Computed values

Pb₂ZrSnO₆ (space group Pmm2), -1.5% uniaxial strain along [100] | r2SCAN | calculated Eg^dir: 3.287 eV
AlC (space group P6₃/mmc) | rev-vdW-DF2 | DOS near EF (about ±0.2 eV): 0.549 states/eV per atom | average vF: 5.079 10⁵ m/s
InNbC2 (space group P3m1), P3m1 order with 38% unlike pairs | PBEsol | calculated band gap: 0.00 eV
Nb₃WO₈ (space group C2/m), +1.5% uniaxial strain along [010] | SevenNet-0 (machine-learned potential) (remark: doubtful: it relaxed to a cell whose proportions differ from the given one's by over 8%) | mean atomic volume: 12.5 Å3/atom
ordered Hf₀.₅Zr₀.₅Se₂, 2D sheet, +1.5% uniaxial strain along a shortest lattice vector | LDA (remark: doubtful) | CBM effective mass: 0.29 mₑ
Al3NPAs (space group P3m1) | PET-OMAD-S (machine-learned potential) | lowest ω_opt(Γ) (< 0 if imaginary): 67.76 cm^-1
TiMoC (space group P3m1) | PET-OMat-S (machine-learned potential) | bulk elastic modulus: 210 GPa
ScIn2GaN4 (space group C2/m) | r2SCAN | mean atomic volume: 11.6 Å3/atom
Au₅FBr₄ (space group I4/mmm) | PBE | mean atomic volume: 24.6 Å3/atom
niobium oxytrichloride (space group P4̄2₁m), +3.6% uniaxial strain along [100] | r²SCAN+D3(BJ) | calculated band gap: 3.17 eV
Ca₃LaGe₈ (space group P4̄m2) | r2SCAN | DOS near EF (about ±0.4 eV): 0.288 states/eV per atom
Pb₃ZrTi₂O₉ (space group Pmm2), +1% biaxial strain in the (010) plane | GLLB-SC (remark: doubtful) | CBM effective mass: 1.58 mₑ
ordered Zn₀.₅Cd₀.₅Te (space group P4̄m2) | PBE | lowest ω_opt(Γ) (< 0 if imaginary): 44.28 cm^-1
ordered Mg₀.₇₅Zn₀.₂₅O (space group Pm3̄m) | PBEsol+D3(BJ) | bulk elastic modulus: 177 GPa
wurtzite indium antimonide, -0.5% biaxial strain in the (0001) plane | LDA (remark: without LO-TO splitting) | highest-frequency Γ mode without LO–TO splitting: 187 cm^-1; vs measured: unstrained InSb (F-43m): highest zone-centre phonon 179.5 cm⁻¹ (300 K, THz-TDS and far-FTIR reflectivity)
rock-salt ZnO (space group Fm-3m), +1% biaxial strain in the (111) plane | rigid-ion Morse (force field) | mean atomic volume: 9.2 Å3/atom; vs measured: unstrained ZnO (P63mc): volume 11.90 Å³/atom (293 K, diffraction)
B1 lead selenide | PBE | CBM effective mass: 0.13 mₑ; vs measured: electron mass 0.3 m_e (density-of-states)
CsCl-type ruthenium aluminide, +2% biaxial strain in the (111) plane | rev-vdW-DF2 (remark: without LO-TO splitting) | highest-frequency Γ mode without LO–TO splitting: 319 cm^-1
TiSiC2 (space group P3m1), +2.4% biaxial strain in the (0001) plane | PBE | lattice constant a: 3.274 Å | c-axis length: 21.09 Å | D_calc: 3.392 g/cm³ | mean nearest-neighbor separation: 1.956 Å | distance from silicon to the closest atom in its first coordination shell: 1.895 Å | longest Si–X distance (X = first-shell neighbor): 1.984 Å
NiCuAl₂ (space group P4/mmm), +1.5% biaxial strain in the (001) plane | PET-OMAD-S (machine-learned potential) | energy relative to the unstrained structure: 1.572 meV per atom | average in-plane stress (tensile positive): 1.440 GPa
ordered VS₀.₅Se₁.₅ (space group P3m1) | r2SCAN | total magnetic moment per atom: 0.31 Bohr magnetons per atom
PtSSe, sheet, +1% biaxial strain in its plane | LDA | energy relative to the unstrained structure: 2.218 meV per atom | mean normal membrane stress (tension positive): 1.029 N/m
Sn₂AsPCl₂, 2D sheet | r2SCAN | calculated band gap: 1.93 eV
Hf2Ti3O10 (space group C2/m) | MACE-MPA-0 (machine-learned potential) | mean atomic volume: 10.0 Å3/atom